Computed values

formula & space group & case & functional & remark & result & experimental value \\
\hline
ordered Ba0.5Ca0.5O & No. 166 & - & PBEsol & doubtful: the cell is unstable against strain in DFT & elastic constant C11 63.18 GPa; elastic constant C12 25.39 GPa; elastic constant C13 30.33 GPa; elastic constant C33 153.4 GPa; elastic constant C44 -45.81 GPa & - \\
Pb2HfZrO6 & P4/mmm & at 8 GPa & PET-OMat-S (machine-learned potential) & - & volume 14 Å³/atom & - \\
TiWC & P3m1 & - & PET-OMAD-S (machine-learned potential) & - & bulk modulus 230 GPa & - \\
FeSi-type RuSi & P213 & +3% uniaxial strain along [111] & rSCAN & - & calculated smallest direct gap 0.334 eV & unstrained RuSi (P213): band gap 0.26 eV (electrical transport) \\
CdZn$_{2}$OTe$_{2}$ & Cm & - & r2SCAN & without LO-TO splitting & highest zone-center phonon 475 cm-1 & - \\
NaInO$_{2}$ & R$\bar{3}$m & +2% strain along [11$\bar{2}$0], no Poisson relaxation & PBEsol & doubtful & hole mass (harmonic mean over directions) 1.635 m_e & - \\
SbNbTe$_{4}$ & - & nanosheet, +2% in-plane uniaxial strain perpendicular to the shortest lattice vector & PBEsol & - & work function 4.4 eV & - \\
Cr$_{2}$Te$_{3}$ & R$\bar{3}$ & +0.5% biaxial strain parallel to (11$\bar{2}$0) & MACE-MPA-0 (machine-learned potential) & - & energy relative to the unstrained cell 0.304 meV/atom; mean in-plane stress, positive in tension 0.375 GPa & - \\
TaW & Cmmm & - & PW91 & - & density of states within about 0.2 eV of the Fermi level 0.755 states/eV per atom; mean Fermi velocity 6.306 10⁵ m/s & - \\
Ni3B & Pnma & -2.4% uniaxial strain along [010] & PET-OMat-S (machine-learned potential) & - & energy relative to the unstrained cell 3.473 meV/atom; uniaxial stress, positive in tension -5.080 GPa & - \\
W$_{6}$ZnSiSe$_{6}$ & P$\bar{6}$ & - & PBE & - & density of states within about 0.4 eV of the Fermi level 0.322 states/eV per atom & - \\
Zr$_{9}$Mn$_{7}$Tl$_{2}$In$_{12}$ & Fm$\bar{3}$m & - & PBE & - & lattice constant a 13.51 Å & - \\
MoVSn2Se8 & P2/m & at 6 GPa & r2SCAN+rVV10 & - & calculated band gap 0.0 eV & - \\
NbMo & Cmmm & - & LDA & - & volume 16 Å³/atom & - \\
Sr2LaTaO6 & P4/mmm & - & r2SCAN & - & density 6.075 g/cm³; mean distance to the nearest neighbour 2.247 Å; lattice constant a 4.321 Å; lattice constant c 8.655 Å; mean distance from the La site to its 6 nearest neighbours 2.250 Å & - \\
Ba2LaCu3O7 & Pmmm & +1.5% biaxial strain in the (001) plane & r2SCAN & - & volume 14 Å³/atom & - \\
Cd$_{4}$SbB$_{3}$O$_{10}$ & Cm & - & PBE & - & electron effective mass 0.90 m_e & - \\
GeSi$_{3}$ & R3m & +2% biaxial strain parallel to (0001) & LDA & - & lowest optical phonon at the zone centre (negative if imaginary) 94.80 cm⁻¹ & - \\
K$_{2}$VNbO$_{6}$ & Fm$\bar{3}$m & - & PBEsol & - & formation energy -2.4 eV/atom & - \\
Ge$_{5}$SiN$_{8}$ & F$\bar{4}$3m & -2% biaxial strain parallel to (001) & PBEsol & - & electron effective mass 0.36 m_e & - \\
LiCoF$_{4}$ & P2$_{1}$/c & under uniaxial strain of +2% in the [100] direction & PBE & not the ground state & volume 11 Å³/atom & unstrained LiCoF4 (P21/c): volume 10.65 Å³/atom (diffraction) \\
Mo$_{2}$Co & Fm$\bar{3}$m & P = 2.5 GPa & PBE & not the ground state; doubtful & largest spin moment on one atom 0.205 μB & - \\
triclinic Ba2LaRuO6 & P-1 & -1% uniaxial strain parallel to [100] & WC & - & largest spin moment on one atom 1.859 μB & unstrained Ba2LaRuO6 (P-1): ordered moment 1.96 μB (powder, for Ru, neutron diffraction) \\
MgZnO$_{2}$ & R$\bar{3}$m & - & PBEsol & - & energy relative to the R3m structure -17.46 meV/atom & - \\